Simulation summary

DFT-PBEsol predicts that KBaScGe2O7 (Cc, No. 9) has a volume of 14.2 Å³/atom.

DFT-r2SCAN predicts that PdTlBi2 (P4/nmm, No. 129) has a volume of 29.6 Å³/atom.

DFT-PBE gives Sr2Pt2Zn (Immm, No. 71) a volume of 23.9 Å³/atom.

optB86b-vdW gives InSnF3 (Pnma, No. 62) a volume of 17.3 Å³/atom.

DFT-r2SCAN predicts that Sr2GaSbO6 (Fm-3m, No. 225) has a volume of 12.3 Å³/atom.

As measured, Rb2Sn2O3 (R-3m) has a volume of 23.07 Å³/atom (diffraction). DFT-r2SCAN predicts that Rb2Sn2O3 (Imma, No. 74) has a volume of 23.3 Å³/atom.

r²SCAN+rVV10 predicts that C15 Laves phase BaPd2 has a volume of 21.0 Å³/atom.

r²SCAN+rVV10 gives Ba2Bi2O5 (C2/c) a volume of 19.7 Å³/atom.

Measurements on SrAgAs (P63/mmc) find a volume of 24.55 Å³/atom (diffraction). DFT-PBE gives SrAgAs (P6_3/mmc, No. 194) a volume of 25.5 Å³/atom.

DFT-r2SCAN gives Hf2CuCd (P4/nmm, No. 129) a volume of 19.0 Å³/atom.

HSE06+D3 gives BiCdO2Br (I4mm, No. 107) a volume of 18.2 Å³/atom.

DFT-r2SCAN gives HfIrGe (Pnma) a volume of 16.4 Å³/atom.